First-principles data

| Crystal | Space group | System | Theory | Remark | Result | measured |
|---|---|---|---|---|---|---|
| Pt₃Ag₅ | R3̄m, #166 | - | r²SCAN | - | cell volume per atom 16.3 Å³ per atom | - |
| orthorhombic indium monosulfide | Pnnm, #58 | - | MACE-MPA-0+D3(BJ) (machine-learned potential) | - | cell volume per atom 23.4 Å³ per atom | volume = 23.29 Å³/atom (diffraction) |
| Cs₄KNaAt₆ | C2/m, #12 | - | PBEsol | - | E_form -1.44 eV/atom | - |
| MgZr₃ | Pmm2, #25 | - | PET-OMat-S (machine-learned potential) | - | incompressibility 71 GPa | - |
| Ge2N2O | Cmc21 | +3% uniaxial strain along [010], other dimensions held | HSE06+BSE | - | refractive index n at 589 nm with electron-hole interaction 2.083 | Ge2N2O (phase not stated): refractive index = 1.8 (film, GeO2 layer nitrided by long ammonia anneal) |
| Cu₂MgSiS₃Te | Cm, #8 | - | PBEsol | - | effective mass of electrons 0.25 m_e | - |
| Ti₂VSi₃ | Amm2, #38 | -1.6% (100) biaxial strain | PBEsol | - | cell volume per atom 13.4 Å³ per atom | - |
| NaYOsH₆ | F4̄3m, #216 | - | r²SCAN | - | cell volume per atom 9.6 Å³ per atom | - |
| YScIn2N4 | R3m | - | LDA | - | effective mass of electrons 0.35 m_e | - |
| W2O2I5Br3 | P1 | - | vdW-DF2 | - | cell volume per atom 33.3 Å³ per atom | - |
| half-Heusler TiPtGe | - | - | r²SCAN | - | incompressibility 168 GPa | - |
| Mg₃RhGa₂ | Immm, #71 | - | HSE06 | doubtful: it relaxed to a cell whose proportions differ from the given one's by over 8% | calculated VBM–CBM gap 0.00 eV | - |
| Co₃IrSb₄TeSe₃ | R3, #146 | - | PET-OMat-S (machine-learned potential) | - | incompressibility 108 GPa | - |
| Ba₂MgS₃ | Immm, #71 | - | PBEsol+SOC | - | calculated VBM–CBM gap 1.96 eV | - |
| MnGe₂I₆ | C2/m, #12 | - | SCAN+rVV10 | - | net magnetization 0.56 μB/atom | - |
| Ca₄GeSe₅ | I4, #79 | - | HSE06 | - | calculated direct band gap 2.961 eV | - |